When PbHg3SeTe3 [Pmm2] is calculated with DFT-r2SCAN, the cell volume per atom is 36.7 Å³ per atom.

We ran PET-OMat-S (machine-learned potential) on Mo3Cr2C2N3 [I4mm] and found that its cell volume per atom is 9.8 Å³ per atom.

When PbAg2GeO4 [I222] (under 8 GPa pressure) is calculated with SCAN, the cell volume per atom is 13.7 Å³ per atom.

We ran vdW-DF on ordered Zn0.25Hg0.75Te [Amm2] and found that its cell volume per atom is 37.8 Å³ per atom.

When TmMn2Sn2 [I4/mmm] is calculated with DFT-PBEsol, the cell volume per atom is 20.0 Å³ per atom.

When KAu2As [Cmcm] is calculated with PET-MAD-S 1.6+D3(BJ) (machine-learned potential), the cell volume per atom is 27.8 Å³ per atom.

We ran PET-OMat-S (machine-learned potential) on UNi2P2O10 [P-1] and found that its cell volume per atom is 12.8 Å³ per atom.

When MgCo6GaC2 [Fm-3m] (+3% uniaxial strain along [111]) is calculated with PET-OMat-S (machine-learned potential), the cell volume per atom is 10.7 Å³ per atom.

When KBa2PtO6 [P4/mmm] is calculated with DFT-r2SCAN, the cell volume per atom is 15.5 Å³ per atom.

We ran SevenNet-l3i5 (machine-learned potential) on scheelite lutetium niobate (ε_biax = +1.6% in the (001) plane) and found that its cell volume per atom is 12.4 Å³ per atom.

We ran rev-vdW-DF2 on Nb2GaCl6 [C2/m] and found that its cell volume per atom is 23.1 Å³ per atom.

We ran rev-vdW-DF2 on Hf3PtS8 [P-3m1] and found that its cell volume per atom is 21.1 Å³ per atom.

We ran DFT-HSE06 on CrCo5Cu2 [I4/mmm] (remark: doubtful: the cell isn't fully relaxed) and found that its cell volume per atom is 12.4 Å³ per atom.

We ran DFT-r2SCAN on LaYIr2Zn [Pmmn] and found that its cell volume per atom is 21.0 Å³ per atom.

We ran DFT-HSE06 on ordered Zr0.5Ti1.5CoNiGe2 [Pm] (under 3 GPa pressure) and found that its cell volume per atom is 13.8 Å³ per atom.

We ran SevenNet-l3i5 (machine-learned potential) on Mo2FeB2 [P4/mbm] (+1.6% biaxial strain in the (110) plane) and found that its cell volume per atom is 10.7 Å³ per atom. In the lab, unstrained Mo2FeB2 (P4/mbm) shows a volume of 10.60 Å³/atom (diffraction).